Simulation summary

Crystal, Symmetry, Case, Functional, Remark, top zone-centre optical mode [cm^-1], experimental value
KNbO3, P4mm, -0.75% uniaxial strain along [110], r2SCAN, without LO-TO splitting, 626, "unstrained KNbO3 (orthorhombic perovskite, Amm2): highest zone-centre phonon = 602 cm⁻¹ (ceramic, 300 K, Raman scattering)"
WSSe, -, "2D sheet, +3% in-plane biaxial strain", AM05, without LO-TO splitting, 403, -
ordered GaSe0.5S0.5, -, 2D sheet, LDA, without LO-TO splitting, 346, -
ZnSnO2, "P4/nmm, tetragonal", -, MACE-MPA-0+D3(BJ) (machine-learned potential), without LO-TO splitting, 531, -
WNbAl6, P4/mmm, -, PET-OMat-S (machine-learned potential), without LO-TO splitting, 367, -
ordered CdS0.5Se0.5, "P-4m2, tetragonal", "[100], [001] shear strain component = +3.6%", MACE-MPA-0 (machine-learned potential), without LO-TO splitting, 227, -
ordered K0.5Li0.5NbO3, "R3, rhombohedral", -, PBEsol, without LO-TO splitting, 904, -
cubic CsSnBr3, -, -, PET-OMat-S (machine-learned potential), without LO-TO splitting, 52, -
cubic K3Sb, -, at a pressure of 2 GPa, r2SCAN, without LO-TO splitting, 133, -
BiSbS3, -, "2D sheet, same cell size and shape as BiSbSe3", PET-MAD-S 1.6+D3(BJ) (machine-learned potential), without LO-TO splitting, 256, -
Ba2SrZr3O9, P4/mmm, -, MACE-MPA-0 (machine-learned potential), without LO-TO splitting, 775, -
HfSi3C4, "P3m1, trigonal", -, MACE-MPA-0 (machine-learned potential), without LO-TO splitting, 790, -
LiBiTi2O6, "P4/mmm, tetragonal", -, PBE, without LO-TO splitting, 759, -
CoNiSi4, P4/mmm, -, GFN1-xTB (tight binding), without LO-TO splitting, 356, -
NbMoN2, "P-6m2, hexagonal", -, PET-OMat-S (machine-learned potential), without LO-TO splitting, 541, -
PdSi2, "P6_3/mmc, hexagonal", -, PET-OMat-S (machine-learned potential), without LO-TO splitting, 230, -
SnSi2CO8, "C2, monoclinic", -, MACE-MPA-0+D3(BJ) (machine-learned potential), without LO-TO splitting, 1113, -
ordered Hf0.5Zr0.5S2, -, "2D sheet, uniaxial strain ε_xx = +0.8%, x ∥ shortest lattice vector", MACE-MPA-0 (machine-learned potential), without LO-TO splitting, 312, -
rutile NiF2, -, "(001) biaxial strain, ε_∥ = +3%, ε_⊥ = 0", LDA, doubtful; without LO-TO splitting, 396, -
ZrNbCN, "P4/mmm, tetragonal", "(001) biaxial strain, ε_∥ = +3.6%, ε_⊥ = 0", PBEsol, without LO-TO splitting, 607, -
CdI2, -, 2D sheet, r2SCAN, without LO-TO splitting, 168, -
zinc-blende AlP, F-43m, "+3% uniaxial strain along [001], other dimensions held", PBE, without LO-TO splitting, 413, "unstrained AlP (sphalerite, F-43m): zone-centre TO phonon = 439 cm⁻¹ (298 K)"
ordered Sn0.5Ge0.25Si0.25, "P3m1, trigonal", -, GFN1-xTB (tight binding), without LO-TO splitting, 354, -
AuCl, "P6_3mc, hexagonal", -, PBE, doubtful: it relaxed to a cell whose proportions differ from the given one's by over 8%; without LO-TO splitting, 286, -
NaAuTe, "P6_3/mmc, hexagonal", -0.5% uniaxial deformation along [0001], PBE, without LO-TO splitting, 130, -
CuAgCl2, P-4m2, at 4 GPa, PBEsol, without LO-TO splitting, 275, -
TiSiN2O, "Cc, monoclinic", -1% uniaxial deformation along [001], PBEsol, without LO-TO splitting, 948, -
Pb2ScVO6, "Amm2, orthorhombic", -, PBEsol, without LO-TO splitting, 814, -
CuInF4, "Cmmm, orthorhombic", -, PBE, without LO-TO splitting, 367, -
gamma-P3N5, -, -1.2% (001) biaxial strain, PBEsol, without LO-TO splitting, 1174, -
wurtzite CdTe, -, -, r2SCAN, without LO-TO splitting, 143, CdTe (F-43m): highest zone-centre phonon = 141 cm⁻¹ (Raman scattering)
Al3PAs2, "P3m1, trigonal", -, GFN1-xTB (tight binding), without LO-TO splitting, 408, -